DFT results

With r2SCAN+D4, we obtain for Na2AgCl3 in No. 139 a calculated largest energy gap near the Fermi level of 2.505 eV and a calculated energy gap between occupied and unoccupied states of 2.505 eV. Calculations on In2Al5P3As4 in P1 with MVS yield a calculated largest energy gap near the Fermi level of 1.924 eV and a calculated energy gap between occupied and unoccupied states of 1.924 eV. With r2SCAN+D4, we obtain for a Cl dopant on a Te site (ClTe) in skippenite (Bi2Se2Te) (Cl doping level: 14.3%) a calculated largest energy gap near the Fermi level of 0.951 eV and a calculated energy gap between occupied and unoccupied states of 0.000 eV. As measured, undoped Bi2Se2Te (alloy, R-3m) has a band gap of 0.25 eV (ARPES at 10-80 K). Calculations on neutral H at an interstitial site (H_i) in InMnGaF6 in No. 149 (27-atom supercell) with DFT (PBEsol) yield a calculated largest energy gap near the Fermi level of 1.030 eV and a calculated energy gap between occupied and unoccupied states of 0.129 eV. Calculations on GeS2 in No. 137 with r2SCAN meta-GGA yield a calculated largest energy gap near the Fermi level of 1.597 eV and a calculated energy gap between occupied and unoccupied states of 1.597 eV. Experimentally, GeS2 (amorphous) has an optical gap of 3.07 eV. Calculations on a Br dopant on an O site (BrO) (site 3 of 3) in Ba2LaRuO6 in No. 2 (1 out of 18) with HSE06 hybrid DFT (remark: not the ground state; doubtful) yield a calculated largest energy gap near the Fermi level of 1.330 eV. With HSE06 hybrid DFT, we obtain for an O dopant on a F site (OF) in LuF3 in No. 221 (1 out of 24) a calculated largest energy gap near the Fermi level of 3.867 eV, a calculated energy gap between occupied and unoccupied states of 3.584 eV, a total magnetic moment per cell of 1 μB and a largest on-site spin moment of 0.736 μB. Calculations on double perovskite MgLa2GeO6 with DD-r2SCANH yield a calculated largest energy gap near the Fermi level of 7.063 eV and a calculated energy gap between occupied and unoccupied states of 7.063 eV. With r2SCAN meta-GGA, we obtain for a neutral Ga-on-Al antisite (site 5 of 5) in GaAl7N8 in Amm2 (64-atom cell) a calculated largest energy gap near the Fermi level of 3.490 eV and a calculated energy gap between occupied and unoccupied states of 3.490 eV. With HSE06 hybrid DFT, we obtain for a Sn dopant on a Sb site (SnSb) (site 5 of 7) in In2Ga5Sb7 in No. 1 (1 out of 14) a calculated largest energy gap near the Fermi level of 0.353 eV and a calculated energy gap between occupied and unoccupied states of 0.000 eV. With HISS, we obtain for kagome-staircase Ni3V2O8 a calculated largest energy gap near the Fermi level of 4.236 eV, a calculated energy gap between occupied and unoccupied states of 4.236 eV and a largest on-site spin moment of 1.752 μB. In the lab, Ni3V2O8 (Cmce) shows a band gap of 2.35 eV (Kagome staircase, commensurate antiferromagnetic state, single crystal, 1.6 K, optical absorption) and an ordered moment of 2.28 μB (single crystal, for Ni, 0.1 K, single-crystal neutron diffraction). With GW (G0W0@r2SCAN), we obtain for CaBiO2I in I4mm a calculated largest energy gap near the Fermi level of 3.360 eV and a calculated energy gap between occupied and unoccupied states of 3.360 eV. Calculations on LiNbO2 in P63/mmc with DSH yield a calculated largest energy gap near the Fermi level of 2.634 eV and a calculated energy gap between occupied and unoccupied states of 2.634 eV. Calculations on a Cd dopant on a Sc site (CdSc) (site 3 of 3) in Sc5AlN6 in No. 164 (1 out of 20) with HSE06 hybrid DFT yield a calculated largest energy gap near the Fermi level of 1.343 eV and a calculated energy gap between occupied and unoccupied states of 0.000 eV. Calculations on neutral Cd on the Sn site (CdSn) in Ag2CdSnSe4 in No. 6 (32-atom supercell) with r2SCAN meta-GGA yield a calculated largest energy gap near the Fermi level of 0.293 eV and a calculated energy gap between occupied and unoccupied states of 0.000 eV. With HSE06 hybrid DFT, we obtain for LiInSi2O6 pyroxene a calculated largest energy gap near the Fermi level of 5.646 eV and a calculated energy gap between occupied and unoccupied states of 5.646 eV.